First-principles data

ZnHfN<sub>2</sub> (P3m1), pressure: 5 GPa by r2SCAN → length of lattice vector a 3.216 Å, cell length c 5.235 Å, theoretical density 9.631 g/cc, average distance from each atom to its closest neighbor 2.011 Å, smallest first-neighbour distance of zinc 1.916 Å, maximum distance from Zn to its first-shell neighbors 2.116 Å
copper aluminum disulfide (R-3m) by HSE06 → length of lattice vector a 3.543 Å, cell length c 20.57 Å, theoretical density 3.445 g/cc, average distance from each atom to its closest neighbor 2.217 Å, mean interatomic distance between aluminum and its 6 nearest neighbouring atoms 2.411 Å [observed: CuAlS2 (chalcopyrite, I-42d): density 3.47 g/cm³]
Ba4Y3LuO10 (Cm) by r2SCAN → length of lattice vector a 8.931 Å, cell length b 16.61 Å, cell length c 6.218 Å, theoretical density 5.772 g/cc, average distance from each atom to its closest neighbor 2.266 Å, lattice angle β of the conventional cell 134.1 deg
Cs<sub>2</sub>SrMnBr<sub>6</sub> (Fm-3m) by HSE06 → length of lattice vector a 11.39 Å, theoretical density 3.988 g/cc, average distance from each atom to its closest neighbor 2.994 Å, mean interatomic distance between bromine and its 2 nearest neighbouring atoms 2.848 Å
AlB2-type tantalum diboride by r2SCAN → length of lattice vector a 3.088 Å, cell length c 3.311 Å, theoretical density 12.30 g/cc, average distance from each atom to its closest neighbor 1.999 Å, mean interatomic distance between tantalum and its 12 nearest neighbouring atoms 2.433 Å [observed: a = 3.078 Å (hexagonal), density 12.38 g/cm³]
Y2PtGa3 (Cm) by PBEsol → length of lattice vector a 10.19 Å, cell length b 4.384 Å, cell length c 7.026 Å, theoretical density 8.328 g/cc, average distance from each atom to its closest neighbor 2.692 Å, lattice angle β of the conventional cell 132.3 deg
CrFeCoPb (F-43m) by r2SCAN → length of lattice vector a 6.106 Å, theoretical density 10.91 g/cc, average distance from each atom to its closest neighbor 2.644 Å
Na<sub>2</sub>H<sub>2</sub>ClF<sub>3</sub> (Pm), ε<sub>biax</sub> = +4.5% in the (001) plane by HSE06 → length of lattice vector a 5.146 Å, cell length b 3.810 Å, cell length c 6.514 Å, theoretical density 1.827 g/cc, average distance from each atom to its closest neighbor 1.478 Å, smallest first-neighbour distance of sodium 2.263 Å
W<sub>4</sub>Se<sub>5</sub>STe<sub>2</sub> (P1) by r2SCAN+D3(BJ) → length of lattice vector a 6.675 Å, cell length b 6.675 Å, cell length c 6.983 Å, theoretical density 9.093 g/cc, average distance from each atom to its closest neighbor 2.518 Å
Cd<sub>2</sub>Sn<sub>2</sub>BiAs<sub>3</sub> (C2) by r2SCAN → length of lattice vector a 13.82 Å, cell length b 6.238 Å, cell length c 6.343 Å, theoretical density 6.092 g/cc, average distance from each atom to its closest neighbor 2.674 Å, lattice angle β of the conventional cell 116.7 deg
BaSnZnSb<sub>2</sub> (Cmc2<sub>1</sub>) by PBEsol (remark: doubtful: the k-mesh, or the interpolation on it, may be too coarse) → length of lattice vector a 4.762 Å, cell length b 17.41 Å, cell length c 7.247 Å
Pb2SnS3 (Pmmn) by PBEsol → length of lattice vector a 4.126 Å, cell length b 12.39 Å, cell length c 5.882 Å, theoretical density 6.950 g/cc, average distance from each atom to its closest neighbor 2.843 Å
2H-tungsten diselenide, uniaxial strain ε = -1% along [11-20] by r2SCAN+D3(BJ) → length of lattice vector a 3.296 Å, cell length c 13.10 Å, theoretical density 9.269 g/cc, average distance from each atom to its closest neighbor 2.525 Å, smallest first-neighbour distance of tungsten 2.525 Å, maximum distance from W to its first-shell neighbors 2.533 Å [observed: unstrained WSe2 (2H hexagonal, P63/mmc): a = 3.282, c = 12.96 Å (quoted from earlier work); unstrained WSe2 (hexagonal, P63/mmc): density 9 g/cm³]
ZrTi<sub>3</sub>S<sub>8</sub> (R-3m) by r2SCAN → length of lattice vector a 6.966 Å, cell length c 17.77 Å, theoretical density 3.277 g/cc, average distance from each atom to its closest neighbor 2.445 Å, smallest first-neighbour distance of zirconium 2.550 Å, maximum distance from Zr to its first-shell neighbors 2.550 Å
L12 TiRh<sub>3</sub>, uniaxial strain ε = +1.5% along [111] by r2SCAN → length of lattice vector a 3.832 Å, theoretical density 10.52 g/cc, average distance from each atom to its closest neighbor 2.694 Å, smallest first-neighbour distance of titanium 2.694 Å, maximum distance from Ti to its first-shell neighbors 2.726 Å, average lateral strain -0.294 % [observed: unstrained TiRh3 (AuCu3 type, Pm-3m): a = 3.845 Å; unstrained TiRh3 (Pm-3m): density 10.51 g/cm³]
In4Al2NSbAs4 (Pm), +1.5% uniaxial strain along [100] by r2SCAN → length of lattice vector a 7.302 Å, cell length b 4.079 Å, cell length c 10.15 Å, theoretical density 5.211 g/cc, average distance from each atom to its closest neighbor 2.429 Å, smallest first-neighbour distance of nitrogen 2.181 Å
Ga<sub>3</sub>AlP<sub>3</sub>Sb (Amm2) by r2SCAN → length of lattice vector a 3.975 Å, cell length b 7.968 Å, cell length c 11.27 Å, theoretical density 4.193 g/cc, average distance from each atom to its closest neighbor 2.398 Å
TaIrNi (P6<sub>3</sub>/mmc) by r2SCAN → length of lattice vector a 4.248 Å, cell length c 5.356 Å, theoretical density 17.14 g/cc, average distance from each atom to its closest neighbor 2.528 Å
Mg<sub>4</sub>SeTe<sub>3</sub> (R3m) by r2SCAN → length of lattice vector a 4.478 Å, cell length c 43.97 Å, theoretical density 3.647 g/cc, average distance from each atom to its closest neighbor 2.710 Å
NbPd<sub>2</sub> (Immm), ε<sub>biax</sub> = -2% in the (100) plane by r2SCAN → length of lattice vector a 2.897 Å, cell length b 3.850 Å, cell length c 8.246 Å, theoretical density 11.04 g/cc, average distance from each atom to its closest neighbor 2.748 Å, smallest first-neighbour distance of niobium 2.749 Å
LaYTl<sub>2</sub>S<sub>4</sub> (P2/m) by r2SCAN → length of lattice vector a 7.193 Å, cell length b 4.147 Å, cell length c 7.837 Å, theoretical density 5.704 g/cc, average distance from each atom to its closest neighbor 2.911 Å, lattice angle β of the conventional cell 107.7 deg
In2BP3 (I-4m2), -2.4% biaxial strain in the (001) plane by PBEsol → length of lattice vector a 3.656 Å, cell length c 17.48 Å, theoretical density 4.737 g/cc, average distance from each atom to its closest neighbor 2.280 Å, smallest first-neighbour distance of boron 2.098 Å, maximum distance from B to its first-shell neighbors 2.098 Å
CdZn<sub>3</sub>Te<sub>4</sub> (R3m) by r2SCAN → length of lattice vector a 4.393 Å, cell length c 43.33 Å, theoretical density 5.635 g/cc, average distance from each atom to its closest neighbor 2.666 Å
Sc2InN3 (I4/mmm), +0.75% biaxial strain in the (001) plane by r2SCAN → length of lattice vector a 3.247 Å, cell length c 13.68 Å, theoretical density 5.684 g/cc, average distance from each atom to its closest neighbor 2.236 Å, smallest first-neighbour distance of scandium 2.207 Å, maximum distance from Sc to its first-shell neighbors 2.296 Å
GeSiO<sub>4</sub> (Cmmm), pressure: 16 GPa by r2SCAN → length of lattice vector a 5.932 Å, cell length b 5.987 Å, cell length c 2.746 Å, theoretical density 5.610 g/cc, average distance from each atom to its closest neighbor 1.772 Å, smallest first-neighbour distance of germanium 1.834 Å
ZrReSe3Te (P3m1), at 4 GPa by r2SCAN+rVV10 → length of lattice vector a 3.516 Å, cell length c 12.50 Å, theoretical density 7.964 g/cc, average distance from each atom to its closest neighbor 2.615 Å, average nearest-neighbor distance at the 6-coordinate Re site 2.527 Å
Hf<sub>2</sub>N<sub>2</sub>S (P-3m1) by r2SCAN → length of lattice vector a 3.569 Å, cell length c 6.400 Å, theoretical density 9.809 g/cc, average distance from each atom to its closest neighbor 2.247 Å, smallest first-neighbour distance of sulfur 2.803 Å, maximum distance from S to its first-shell neighbors 3.119 Å
TiMoRu<sub>3</sub>Co<sub>3</sub> (P-4m2) by r2SCAN → length of lattice vector a 3.729 Å, cell length c 7.276 Å, theoretical density 10.24 g/cc, average distance from each atom to its closest neighbor 2.589 Å
Ca<sub>3</sub>SiO (Imma) by HSE06 → length of lattice vector a 6.645 Å, cell length b 9.400 Å, cell length c 6.668 Å, theoretical density 2.620 g/cc, average distance from each atom to its closest neighbor 2.508 Å [observed: a = 6.668, b = 9.43, c = 6.668 Å (single crystal, 295 K, single-crystal XRD, on the paper's own axes)]
titanium monofluoride (R-3m) by r2SCAN+D3(BJ) → length of lattice vector a 2.945 Å, cell length c 20.59 Å, theoretical density 4.309 g/cc, average distance from each atom to its closest neighbor 2.091 Å, smallest first-neighbour distance of fluorine 2.091 Å, maximum distance from F to its first-shell neighbors 2.091 Å
3R-gallium selenide by HSE06+D3 → length of lattice vector a 3.760 Å, cell length c 24.50 Å, theoretical density 4.939 g/cc, average distance from each atom to its closest neighbor 2.453 Å, smallest first-neighbour distance of selenium 2.457 Å, maximum distance from Se to its first-shell neighbors 2.458 Å [observed: a = 3.755, c = 23.92 Å (γ); GaSe (phase not stated): density 5.03 g/cm³ (298 K)]
Al<sub>2</sub>PSb (P3m1) by r2SCAN → length of lattice vector a 4.101 Å, cell length c 6.790 Å, theoretical density 3.470 g/cc, average distance from each atom to its closest neighbor 2.454 Å, smallest first-neighbour distance of antimony 2.593 Å, maximum distance from Sb to its first-shell neighbors 2.669 Å